Calculated properties

Calculations on Mg3CdS4 (space group Cmmm) with HSE yield a calculated E_g (direct) of 2.74 eV.
Calculations on Cu₂BeGeTe₄ (space group I4̄2m) with HSE yield a calculated E_g (direct) of 0.42 eV, a ρ of 5.80 g/cm^3 and an energy above the lowest-energy combination of other phases of 28 meV per atom.
In the lab, Mg0.25Zn0.75Te (alloy, F-43m) shows a band gap of 2.4 eV (UV-vis-NIR transmittance). With HSE, we obtain for ordered Mg₀.₂₅Zn₀.₇₅Te (space group P4̄3m) a calculated E_g (direct) of 2.37 eV.
With r²SCAN, we obtain for Sc₂H₃As₃O₉ (space group Pnma) a calculated E_g (direct) of 4.50 eV.
With HSE, we obtain for Bi₃InTa₄O₁₆ (bismuth indium tantalum oxide) (space group P2) a calculated E_g (direct) of 4.22 eV.
Calculations on Janus SnSeS (space group P3m1) with HSE yield a calculated E_g (direct) of 2.19 eV.
Calculations on Ag₈Ir(BC₄N₄)₇(CN)₄ (space group P1) with HSE yield a calculated E_g (direct) of 4.61 eV.
When PdS (P42/m) is measured, the band gap is 1.6 eV (approximate, n-type) and the density is 6.6 g/cm³ (tetragonal, 298.15 K). Calculations on vysotskite (palladium sulfide) with HSEsol yield a calculated E_g (direct) of 1.15 eV, a calculated E_g (with SOC) of 0.89 eV and a ρ of 6.88 g/cm^3.
When In3AlP4 (alloy, P63mc) is measured, the band gap is 2.05 eV (nanostructure, 300 K, cathodoluminescence). With HSEsol, we obtain for In3AlP4 (space group P-43m) a calculated E_g (direct) of 2.08 eV, a calculated E_g (with SOC) of 2.04 eV, a ρ of 4.34 g/cm^3 and an energy above the lowest-energy combination of other phases of 9 meV per atom.
Calculations on RbMoSbO6 (space group Ima2) with HSE yield a calculated E_g (direct) of 4.04 eV, a calculated E_g (with SOC) of 3.99 eV, a ρ of 4.76 g/cm^3 and an energy above the lowest-energy combination of other phases of -4 meV per atom.
With HSE, we obtain for Ni2O(SO4) (space group C2/m) a calculated E_g (direct) of 4.01 eV, a ρ of 3.89 g/cm^3 and an energy above the lowest-energy combination of other phases of 42 meV per atom.
Measurements on Cu2HgGeTe4 (I-42m) find a density of 6.783 g/cm³ (stannite, 300 K, X-ray). Calculations on stannite Cu₂HgGeTe₄ (space group I4̄2m) with HSE yield a calculated E_g (direct) of 0.42 eV, a calculated E_g (with SOC) of 0.18 eV, a ρ of 6.56 g/cm^3 and an energy above the lowest-energy combination of other phases of -13 meV per atom.
Calculations on K₃AuI₆ (potassium gold iodide) (space group P2₁/c) with HSE yield a calculated E_g (direct) of 1.61 eV and a calculated E_g (with SOC) of 1.31 eV.
Calculations on BiTiNbO₆ (bismuth titanium niobium oxide) (space group Pna2₁) with HSE yield a calculated E_g (direct) of 3.74 eV, a calculated E_g (with SOC) of 3.62 eV, a ρ of 6.69 g/cm^3 and an energy above the lowest-energy combination of other phases of 24 meV per atom.
With HSE, we obtain for AgHgBr₃ (silver mercury bromide) (space group P2₁/m) a calculated E_g (direct) of 2.54 eV.
With HSE, we obtain for Bi₂MgMnO₆ (bismuth magnesium manganese oxide) (space group P2₁/c) a calculated E_g (direct) of 2.78 eV.
With HSE, we obtain for Li₅TaO₅ (lithium tantalum oxide) (space group C2/m) a calculated E_g (direct) of 5.52 eV.
With HSE, we obtain for Ba₄Mg(CN₂)₄F₂ (space group P2₁/c) a calculated E_g (direct) of 5.00 eV, a calculated E_g (with SOC) of 5.00 eV, a ρ of 4.46 g/cm^3 and an energy above the lowest-energy combination of other phases of 6 meV per atom.
Calculations on TbBr (space group R-3m) with r2SCAN+D4 (remark: 4f levels left out) yield a calculated E_g (direct) of 0.96 eV.
Calculations on ordered CdSe₀.₇₅S₀.₂₅ (space group Pmn2₁) with HSE06+D3 yield a calculated E_g (direct) of 1.78 eV, a calculated E_g (with SOC) of 1.67 eV, a ρ of 5.55 g/cm^3 and an energy above the lowest-energy combination of other phases of 3 meV per atom.
With HSE, we obtain for NiIn24Si11S36 (space group P1) a calculated E_g (direct) of 1.17 eV.
With HSE, we obtain for CaBiO₃ (calcium bismuth oxide) (space group P2₁/c) a calculated E_g (direct) of 2.25 eV and a calculated E_g (with SOC) of 1.45 eV.
Calculations on Mg₂ZnS₃ (magnesium zinc sulfide) (space group Cc) with HSE yield a calculated E_g (direct) of 4.12 eV.
Measurements on Na3Sb (P63/mmc) find a band gap of 1.1 eV (hexagonal, Na3As type, n-type) and a band gap of 1.1 eV (hexagonal, n-type photocathode). Calculations on hexagonal sodium antimonide (space group P6₃/mmc) with HSE yield a calculated E_g (direct) of 1.05 eV and a calculated E_g (with SOC) of 0.86 eV.
Calculations on ScAlO₃ (scandium aluminate) (space group Pm3̄m) with HSE yield a calculated E_g (direct) of 3.83 eV.
Calculations on Sb₂TeS₂ (space group R3m) with HSE yield a calculated E_g (direct) of 1.05 eV.
As measured, GeSe0.5S0.5 (alloy, Pnma) has a smallest direct gap of 1.38 eV (polarised absorption and photoreflectance). With HSE, we obtain for ordered GeSe₀.₅S₀.₅ (space group P2₁/m) a calculated E_g (direct) of 1.58 eV.
With HSE, we obtain for Al₂BiP (aluminum bismuth phosphide) (space group I4̄2d) a calculated E_g (direct) of 1.45 eV and a calculated E_g (with SOC) of 1.17 eV.
Calculations on BiCuO₂ (bismuth copper oxide) (space group P2₁/m) with HSE yield a calculated E_g (direct) of 2.18 eV and a calculated E_g (with SOC) of 1.72 eV.
Measurements on BPO4 (I-4) find a density of 2.804 g/cm³ (tetragonal, X-ray density, grown by chemical transport). With HSE, we obtain for cristobalite-type BPO4 (space group I-4) a calculated E_g (direct) of 9.63 eV, a ρ of 2.73 g/cm^3 and an energy above the lowest-energy combination of other phases of -195 meV per atom.
Calculations on Cu₂CdSnTeS₃ (space group Cm) with HSE yield a calculated E_g (direct) of 0.87 eV and a calculated E_g (with SOC) of 0.84 eV.
With HSE, we obtain for Y₃ZrO₆ (yttrium zirconium oxide) (space group R3̄) a calculated E_g (direct) of 1.08 eV.